Experiment gives NaBr (Fm-3m) a volume of 26.65 Å³/atom (305 K, diffraction). sodium bromide (NaBr) (space group No. 136) was studied in PBEsol, where its average volume per atom equals 36.3 A^3/atom. Within LDA, Mg4RhCu (space group I422) (remark: doubtful: it includes the strain energy of another functional's geometry) is found to have a formation energy from the elements of -0.28 eV per atom. Within PBEsol, NaTlSeS$_2$ (space group No. 9) is found to have an average volume per atom of 25.7 A^3/atom. Within HSE06+D3(BJ), bismuth selenoiodide (BiSeI) (space group No. 12) is found to have a lowest optical-branch frequency at the BZ center (negative for an imaginary mode) of 40.45 cm⁻¹. Within r2SCAN, H$_4$NiO$_2$Br$_2$ (space group No. 12) is found to have a computed bandgap energy of 1.98 eV. Within PET-OMAD-S (machine-learned potential), tantalum monocarbide (TaC) (space group No. 63) is found to have a lowest optical-branch frequency at the BZ center (negative for an imaginary mode) of 113.9 cm⁻¹. Ti$_2$Mo$_2$C$_3$ (space group No. 12) (biaxially strained by +1.5% in the (001) plane) was studied in PET-OMat-S (machine-learned potential), where its average volume per atom equals 11.7 A^3/atom. Within r2SCAN, GeGa2O4 (space group Ama2) (+2% biaxial strain in the (010) plane) is found to have a computed direct band gap of 3.833 eV. Within PBEsol, Mg2Zn3Se3Te2 (space group Cm) is found to have an electron band mass of 0.12 m_0. SiGe (space group P3m1) was studied in r2SCAN, where its lowest optical-branch frequency at the BZ center (negative for an imaginary mode) equals 67.51 cm⁻¹. TiNb$_2$Si$_2$C$_5$ (space group No. 156) was studied in AM05, where its electronic density of states near the Fermi level (within about 0.2 eV) equals 0.373 states/eV per atom. ScZr$_2$Al (space group No. 139) was studied in TM, where its computed bandgap energy equals 0.00 eV. In the lab, Al0.25In0.75P (alloy, P63mc) shows a band gap of 2.05 eV (nanostructure, 300 K, cathodoluminescence). Within rev-vdW-DF2, ordered Al$_{0.25}$In$_{0.75}$P (space group No. 215) (under uniaxial strain of -1% in the [111] direction) is found to have a computed bandgap energy of 1.05 eV. Y$_2$Pd$_2$PBiO$_2$ (space group No. 99) was studied in r2SCAN+D3(BJ)-ATM, where its average volume per atom equals 18.2 A^3/atom. Pt$_2$Cu$_3$ (space group No. 166) (biaxially strained by +1.2% in the (0001) plane) was studied in MEAM (force field) (remark: without LO-TO splitting), where its highest Γ-point phonon frequency equals 195 cm⁻¹. Within evGW0@r2SCAN, Na$_3$In$_3$SeS$_5$ (space group No. 157) (at 1.5 gigapascals) is found to have a computed bandgap energy of 3.29 eV. Within PBEsol, ScPdIn (space group Cmcm) is found to have a K$_0$ of 107 GPa. In experiments on Sn2Sb2Se5 (phase not stated), the formation enthalpy is -338.6 kJ/mol (298 K, EMF). Sn$_2$Sb$_2$Se$_5$ (space group No. 8) was studied in r2SCAN, where its formation energy from the elements equals -0.30 eV per atom. SrVZnF6 (space group P312) was studied in PBEsol+DMFT, where its max. long-lived d moment (PM state) equals 2.993 μ_B and its maximum instantaneous local moment of a d shell equals 3.019 μ_B. ThCr2Si2-type LaNi$_2$As$_2$ (biaxially strained by -1.5% in the (001) plane) was studied in WC, where its electronic density of states near the Fermi level (within about 0.2 eV) equals 0.589 states/eV per atom. Within rMS-RPBEl, Ti$_3$NbMoSi$_3$ (space group No. 99) is found to have an electronic density of states near the Fermi level (within about 0.2 eV) of 0.754 states/eV per atom. Within LDA, Al$_2$InSe$_2$S$_2$ (space group No. 8) is found to have an electronic density of states near the Fermi level (within about 0.4 eV) of 0.219 states/eV per atom. Within GFN1-xTB (tight binding), Sn2Si2CGe3 (space group Amm2) is found to have an average volume per atom of 21.9 A^3/atom. Within LDA, Y$_4$NiCu$_3$ (space group No. 123) is found to have a formation energy from the elements of -0.23 eV per atom. Within LDA, Ag$_2$Al (space group No. 63) is found to have an electronic density of states near the Fermi level (within about 0.4 eV) of 0.259 states/eV per atom. Within PBEsol+D3, RbK4AuSb2 (space group R-3m, rhombohedral) is found to have a formation energy from the elements of -0.48 eV per atom. V4InSnC2 (space group P-6m2) was studied in HSE06, where its computed bandgap energy equals 0.00 eV. Within r2SCAN, Y$_2$AuCuGe$_2$ (space group No. 156) is found to have a formation energy from the elements of -0.84 eV per atom. Within r2SCAN, ZnIn$_2$GeN$_4$ (space group No. 121) is found to have a computed bandgap energy of 0.77 eV. Within HSE06, Au3Sb (space group I4/mmm) is found to have an electronic density of states near the Fermi level (within about 0.2 eV) of 0.314 states/eV per atom and a mean Fermi speed of 9.914 10⁵ m/s. MnInSi (space group No. 47) was studied in HSE06, where its formation energy from the elements equals 0.29 eV per atom. As measured, CsPbBr3 (Pnma) has a volume of 39.83 Å³/atom (diffraction). Within SG4, cesium lead tribromide (CsPbBr$_3$) (space group No. 140) is found to have an average volume per atom of 39.9 A^3/atom.